compound, symmetry, case, functional, remark, result, experiment
Ca2In2O5, I4/mmm, -, DFT (PBEsol), "doubtful: the k-mesh, or the interpolation on it, may be too coarse", shear modulus (Hill average) 22.04 GPa; Young's modulus (Hill average) 60.29 GPa; Poisson's ratio (Hill average) 0.368, -
CuCrTe2, "P-3m1, #164", -, PET-OMat-S (machine-learned potential), -, shear modulus (Hill average) 15.56 GPa; Young's modulus (Hill average) 43.25 GPa; elastic constant C11 102.7 GPa; elastic constant C12 52.94 GPa; elastic constant C13 52.61 GPa; elastic constant C33 75.11 GPa, -
CoTiAl, "I4mm, #107", -, MACE-MPA-0 (machine-learned potential), -, shear modulus (Hill average) 52.69 GPa; Young's modulus (Hill average) 139.9 GPa; elastic constant C11 212.5 GPa; elastic constant C12 103.1 GPa; elastic constant C13 111.6 GPa; elastic constant C33 153.6 GPa, -
La4N2Se3, "Pnnm, #58", -, MACE-MPA-0+D3(BJ) (machine-learned potential), doubtful: it relaxed to a cell whose proportions differ from the given one's by over 8%, shear modulus (Hill average) 25.58 GPa; Young's modulus (Hill average) 65.24 GPa, -
HfO2, "Pca2_1, #29", -, DFT (PBEsol), -, shear modulus (Hill average) 118.9 GPa; Young's modulus (Hill average) 304.3 GPa; energy relative to the P21/c structure 21.43 meV/atom, "HfO2 (P21/c): shear modulus 109.2 GPa (powder, sonic resonance at room temperature); HfO2 (monoclinic, P21/c): Young's modulus 240 GPa (298 K)"
InAlAsP, "Pmm2, #25", using the InGaAsP cell parameters, DFT (PBEsol), -, shear modulus (Hill average) 34.92 GPa; Young's modulus (Hill average) 89.94 GPa, -
LuSi2NbO8, I-4m2, -, DFT (PBEsol), -, shear modulus (Hill average) 103.1 GPa; Young's modulus (Hill average) 267.4 GPa; elastic constant C11 410.1 GPa; elastic constant C12 67.11 GPa; elastic constant C13 139.9 GPa, -
Sr2MgMoO6, Fm-3m, -, DFT (PBE), -, shear modulus (Hill average) 79.48 GPa; Young's modulus (Hill average) 197.8 GPa; elastic constant C11 229.1 GPa; elastic constant C12 78.84 GPa; elastic constant C44 82.54 GPa, -
Ta2VC2Si, I4mm, -, MACE-MPA-0 (machine-learned potential), -, shear modulus (Hill average) 97.21 GPa; Young's modulus (Hill average) 256.4 GPa; elastic constant C11 390.0 GPa; elastic constant C12 192.7 GPa; elastic constant C13 136.4 GPa; elastic constant C33 413.2 GPa, -
InGa4AlP6, P3m1, -, SevenNet-l3i5 (machine-learned potential), -, shear modulus (Hill average) 36.73 GPa; Young's modulus (Hill average) 93.52 GPa; elastic constant C11 118.6 GPa; elastic constant C12 43.62 GPa; elastic constant C13 37.19 GPa; elastic constant C33 147.0 GPa, -
galena (PbS), Fm-3m, -, DFT (PBEsol), -, shear modulus (Hill average) 33.17 GPa; Young's modulus (Hill average) 84.10 GPa; elastic constant C11 149.0 GPa; elastic constant C12 15.97 GPa; elastic constant C44 19.98 GPa, "shear modulus 31.9 GPa (295 K, Voigt-Reuss-Hill average of measured elastic constants), Young's modulus 71.5 GPa (galena), C11 127 GPa (galena, single crystal, 298 K), C12 29.8 GPa (galena, single crystal, 298 K), C44 24.8 GPa (cubic)"
TiGaAl, "I4_1md, #109", -, PET-OMAD-S (machine-learned potential), -, shear modulus (Hill average) 66.42 GPa; Young's modulus (Hill average) 163.5 GPa; elastic constant C11 175.1 GPa; elastic constant C12 71.92 GPa; elastic constant C13 57.05 GPa; elastic constant C33 188.3 GPa, -